Y6ZrO12 [R-3]; r2SCAN+rVV10; formation energy -3.64 eV per atom
B2S3 [Cc]; r2SCAN meta-GGA; density 2.75 g/cm³; energy above competing phases 80 meV/atom; cohesive energy 4.67 eV/atom; vs measured: B2S3 (monoclinic, P21/c): density 1.95 g/cm³ (directly measured density); B2S3 (phase not stated): cohesive energy 4.4 eV per atom (heats of formation)
Na3HgRu4O12 [R3]; HSE06 hybrid DFT; calculated band gap 1.19 eV
Cs2Y2Ti3O10 [P-1]; r2SCAN+U+rVV10; density 5.23 g/cm³; energy above competing phases 9 meV/atom
Ba2LuScH2O4 [C2]; r2SCAN meta-GGA; volume 15.0 Å³ per atom
Tl2Ag7Zn16Al7Te32 [Cm]; r2SCAN meta-GGA; formation energy -0.46 eV per atom
anti-Ruddlesden-Popper Sr4P2O [I4/mmm], (103) surface; r2SCAN meta-GGA; surface energy 0.74 J/m²
RbRh8Al6Te2 [P4/mmm]; r2SCAN meta-GGA; shear modulus 52 GPa; Young's modulus 129 GPa
HgSiS3 [Pnma]; r2SCAN meta-GGA; formation energy -0.52 eV per atom
C49 ZrSi2; r2SCAN meta-GGA; bulk modulus 131 GPa
Ba6Cd2As2S5 [R-3m], neutral S vacancy (V_S); r2SCAN meta-GGA; change of the net moment by a vacancy 0.92 μB
Hg2Mo2O7 [P-1]; r2SCAN+rVV10; magnetic moment 0.00 μB per atom
RhCuGa2 [Cmme]; r2SCAN+rVV10; formation energy -0.49 eV per atom
Ba3Pt7Au8 [P-62m], temperature: melting, phases: both; ab initio molecular dynamics (r2SCAN, at a learned potential's melting point); volume of the crystal at the calculated melting point, by ab initio dynamics 21.75 Å³ per atom
AgSbO3 [Pnn2]; r2SCAN meta-GGA; volume 13.8 Å³ per atom; vs measured: AgSbO3 (Fd-3m): volume 13.44 Å³/atom (298 K, diffraction)
BeCoRhO4 [Pnma]; HSE06 hybrid DFT; calculated band gap 3.00 eV
Sc5BiSb4 [P63/mmc]; r2SCAN+rVV10; magnetic moment 0.00 μB per atom
Ca2ZnN2 [I4/mmm]; r2SCAN meta-GGA; shear modulus 49 GPa; Young's modulus 124 GPa
Th2P2Te [Pnma]; r2SCAN meta-GGA; magnetic moment 0.00 μB per atom
LiLaAg15Ga8Al7Se32 [P1]; HSEsol; magnetic moment 0.00 μB per atom
Al2SnO4 [Ama2]; G0W0 from r2SCAN (with r2SCAN's spin-orbit coupling added); calculated least direct gap by G0W0 with spin-orbit coupling 5.92 eV; calculated excess of the least direct gap over the band gap by G0W0 with spin-orbit coupling 0.04 eV
Cu2Zn3SiS6 [C2]; HSE06 hybrid DFT; formation energy -0.77 eV per atom
BiMg2O2(AsO4) [Pnma]; r2SCAN meta-GGA; bulk modulus 95 GPa
MgHfI3Cl3 [R3]; r2SCAN+rVV10; density 4.41 g/cm³; energy above competing phases 40 meV/atom; cohesive energy 3.72 eV/atom
NaSi4As5 [P21/m]; r2SCAN+rVV10; formation energy -0.14 eV per atom
NaInSn3Se2S6 [P-3m1]; r2SCAN+rVV10; density 4.41 g/cm³; energy above competing phases 19 meV/atom; cohesive energy 3.60 eV/atom
NiSc2TiO6 [R3], neutral O vacancy, O-rich; r2SCAN+U; formation energy 6.31 eV
AlSe [P63/mmc]; r2SCAN+rVV10; formation energy -0.82 eV per atom
CoIr3Ga4 [Im-3m]; r2SCAN meta-GGA; mean surface energy of the equilibrium shape 1.29 J/m²; flatness of the equilibrium shape 1; elongation of the equilibrium shape 1; sphericity of the equilibrium shape 0.91; formation energy of a 5 nm particle -0.225 eV per atom
PbLu3Bi8Sc4Te24 [R3m]; r2SCAN+rVV10; magnetic moment 0.00 μB per atom
Ti5Fe2Ru8Sn2Si3 [R-3m]; r2SCAN+rVV10; bulk modulus 234 GPa
(2 1 1)-oriented pyrochlore Hg2Ta2O7 surface; band alignment in G0W0 (on r2SCAN's bands) (remark: a learned potential puts a cut that couldn't be used 0.35 J/m² lower); ionisation energy by G0W0 7.63 eV